Computed values

Task: estimate the PET-OMat-S (machine-learned potential) result for monoclinic Mo3NbO8 (P2/m).
Answer: lowest zone-center optical phonon frequency (negative if imaginary) -553.5 cm⁻¹

Task: estimate the GFN1-xTB (tight binding) result for GaAs (I4mm) (at 1.5 GPa).
Answer: lowest zone-center optical phonon frequency (negative if imaginary) 136.2 cm⁻¹

Q: What does PBE give for triclinic TaNb3P4 (P1) (ordered P1 structure with 38% unlike-atom pairs)?
A: The D_calc is 7.595 g/cm3, the mean NN distance is 2.538 angstrom, the a-axis lattice constant is 6.183 angstrom, the unit cell dimension b is 6.683 angstrom and the lattice constant c is 7.471 angstrom.

Q: What does PBEsol give for cubic LiRhIn2 (Fm-3m)?
A: The V/N is 16.7 Å^3/atom.

Task: estimate the PBE result for trigonal SnZn2Se2Te (P-3m1).
Answer: heat of formation -0.35 eV/atom

Task: estimate the MACE-MPA-0 (machine-learned potential) result for orthorhombic PtFe5 (Cmmm) (remark: without LO-TO splitting).
Answer: top zone-centre optical mode 252 cm⁻¹

Q: What does PBEsol give for tetragonal DyYN2 (P4/mmm)?
A: The D_calc is 8.193 g/cm3, the mean NN distance is 2.418 angstrom, the a-axis lattice constant is 3.422 angstrom, the lattice constant c is 4.836 angstrom and the average nearest-neighbor distance at the 6-coordinate Dy site is 2.419 angstrom.

Q: What does MACE-MPA-0 (machine-learned potential) give for orthorhombic TiSi (titanium monosilicide) (Cmmm) (+2% [010] uniaxial strain) (remark: without LO-TO splitting)?
A: The top zone-centre optical mode is 380 cm⁻¹.

Q: What does PBE give for HfTiSi4 (Amm2) (-0.75% uniaxial strain along [100])?
A: The V/N is 15.3 Å^3/atom.

Q: What does LDA give for tetragonal SrFe2As2 (Sr-122) (I4/mmm) (remark: doubtful: it includes the strain energy of another functional's geometry)?
A: The heat of formation is -0.66 eV/atom.

Task: estimate the PBE+U result for hexagonal Cs3VF8 (P63mc).
Answer: V/N 20.5 Å^3/atom

Task: estimate the MACE-MPA-0 (machine-learned potential) result for Hf2Zr3C5 (R-3m).
Answer: bulk elastic modulus 277 GPa

Task: estimate the PBEsol result for TiS (P63/mmc).
Answer: heat of formation -1.59 eV/atom
Experimentally, it has a formation enthalpy of -65 kcal/mol (298 K).

Task: estimate the non-SCC DFTB (tight binding) result for hexagonal SiC (silicon carbide) (P63/mmc).
Answer: V/N 11.5 Å^3/atom
In the lab, SiC (24-layer polytype, R3m) shows a volume of 10.37 Å³/atom (diffraction).

Task: estimate the LDA result for trigonal ZrTaNb2N4 (P3m1) (+2.4% biaxial strain in (0001), no Poisson relaxation).
Answer: electronic density of states near the Fermi level (within about 0.2 eV) 0.251 states/eV per atom, E_strain 29.41 meV atom⁻¹ and ⟨σ_∥⟩ (tension positive) 17.80 GPa

Q: What does r²SCAN give for rhombohedral Hf2CSi (R-3m) (at 2 gigapascals)?
A: The electronic density of states near the Fermi level (within about 0.2 eV) is 0.330 states/eV per atom.

Task: estimate the PBE result for monoclinic Ti2Ni2GeSi3 (Pm) (-2% [100] uniaxial strain).
Answer: electronic density of states near the Fermi level (within about 0.2 eV) 0.624 states/eV per atom, E_strain 2.957 meV atom⁻¹ and uniaxial stress (tension positive) -3.114 GPa

Q: What does SevenNet-0 (machine-learned potential) give for rhombohedral BaFe2NbO6 (R3)?
A: The bulk elastic modulus is 93 GPa.

Task: estimate the PBE result for tetragonal Mg2PbP2 (P-4m2).
Answer: heat of formation -0.26 eV/atom

Task: estimate the rVV10 result for trigonal SnCl3 (P-31m).
Answer: DOS(E_F) 1.125 states/eV per atom

Q: What does PBEsol give for c-zirconium dioxide (at 3 gigapascals)?
A: The effective mass of electrons is 0.78 m_0.

Task: estimate the PET-MAD-S 1.6 (machine-learned potential) result for rhombohedral GeScSbTe4 (R3m) (remark: doubtful: it includes the strain energy of another functional's geometry).
Answer: heat of formation -0.56 eV/atom

Q: What does B3LYP give for cubic TiGeSi4N8 (F-43m)?
A: The calculated bandgap energy is 4.80 eV.

Q: What does PBE give for monoclinic HfZr2N3 (C2/m) (C2/m atomic arrangement) (remark: doubtful: it includes the strain energy of another functional's geometry)?
A: The heat of formation is -1.93 eV/atom.

Task: estimate the rev-vdW-DF2 result for orthorhombic SnGeSe2 (Pmc21).
Answer: a-axis lattice constant 4.030 angstrom, unit cell dimension b 4.447 angstrom, lattice constant c 11.30 angstrom, D_calc 5.728 g/cm3, mean NN distance 2.637 angstrom and minimum distance from Se to its nearest neighbors 2.553 angstrom

Task: estimate the PET-OMat-S (machine-learned potential) result for tetragonal Ag3Se2 (P-421m).
Answer: V/N 23.7 Å^3/atom

Q: What does PBE give for orthorhombic PbSnSTe (Pmm2) (-1% (001) biaxial strain)?
A: The V/N is 31.9 Å^3/atom.

Q: What does MACE-MPA-0 (machine-learned potential) give for tetragonal MnCd3 (P4/mmm) (remark: doubtful: it relaxed to a cell whose proportions differ from the given one's by over 8%)?
A: The V/N is 20.0 Å^3/atom.

Task: estimate the PBE result for MgCo6Ge3Si3 (P-6m2).
Answer: a-axis lattice constant 4.995 angstrom, lattice constant c 7.533 angstrom, D_calc 6.939 g/cm3, mean NN distance 2.380 angstrom, minimum distance from Ge to its nearest neighbors 2.409 angstrom and longest center-to-vertex distance in the Ge coordination polyhedron 2.593 angstrom

Task: estimate the GW (G0W0 from PBE) result for tetragonal Ba2ZrTiO6 (P4mm) (remark: doubtful: differences from other cells or methods may come from unequal k-meshes, smearings or other settings).
Answer: calculated bandgap energy 3.88 eV
In the lab, Ba2ZrTiO6 (alloy, Pm-3m) shows a band gap of 3.3 eV (diffuse reflectance).

Task: estimate the r²SCAN result for a sheet of TaW2S3Se3.
Answer: electronic density of states near the Fermi level (within about 0.2 eV) 0.348 states/eV per atom

Task: estimate the PBE result for hexagonal Zn2SSe (P63mc) (+1% (0001) biaxial strain) (remark: without LO-TO splitting).
Answer: top zone-centre optical mode 314 cm⁻¹